DFT results

compound	symmetry	system	functional	result	experiment
monoclinic Cu$_2$SiSe$_3$	Cc	-	HSE06	theoretical minimum direct energy gap 1.420 eV; directionally averaged hole effective mass (harmonic mean) 0.330 m_e	-
orthorhombic C$_4$H$_{10}$N$_2$O$_4$	P2$_1$2$_1$2$_1$	(001)-plane biaxial strain: -1.5%, cell clamped out of plane	HSE06+D3	theoretical minimum direct energy gap 6.739 eV; directionally averaged hole effective mass (harmonic mean) 4.476 m_e	unstrained C4H10N2O4 (P212121): optical gap = 5.1 eV (single crystal, UV-vis absorbance and diffuse reflectance edge)
La2Sc3GaN6	Pm	-	GW (G0W0@r²SCAN)	theoretical minimum direct energy gap 0.685 eV	-
C2N2	Pbca	-1% biaxial strain in the (001) plane	evGW@r²SCAN	theoretical minimum direct energy gap 9.885 eV	-
monoclinic As$_2$Te$_3$	-	+3% [001] uniaxial strain, lateral dimensions fixed	HSE06+D3(BJ)	theoretical minimum direct energy gap 0.874 eV	unstrained As2Te3 (C2/m): band gap = 1.0 eV (298 K)
rhombohedral La$_2$SiBr$_2$	R$\bar{3}$m	-	HSE06+D3	theoretical minimum direct energy gap 0.838 eV; directionally averaged hole effective mass (harmonic mean) 0.788 m_e	-
orthorhombic MgGa$_2$SnN$_4$	Pmm2	-	HSE06	theoretical minimum direct energy gap 1.721 eV	-
rhombohedral Ag$_3$GeF$_7$	R3m	+1.5% axial strain in the [11$\bar{2}$0] direction	evGW@r²SCAN	theoretical minimum direct energy gap 4.345 eV	-
CsRbPtH4	I-4m2	+2% uniaxial strain along [100]	HSE06	theoretical minimum direct energy gap 3.689 eV; strain energy 0.330 meV/atom; applied uniaxial stress (σ > 0 for tension) 0.231 GPa	-
C10H2Cl2O2S2	C2/c	-	LDA	theoretical minimum direct energy gap 0.890 eV	-
orthorhombic Cd$_5$HgSTe$_5$	Pmm2	-	TPSSh	theoretical minimum direct energy gap 1.029 eV	-
trigonal SiC	P3m1	-	GW (G0W0@r²SCAN)	theoretical minimum direct energy gap 4.057 eV	SiC (cubic, F-43m): smallest direct gap = 6.0 eV (300 K)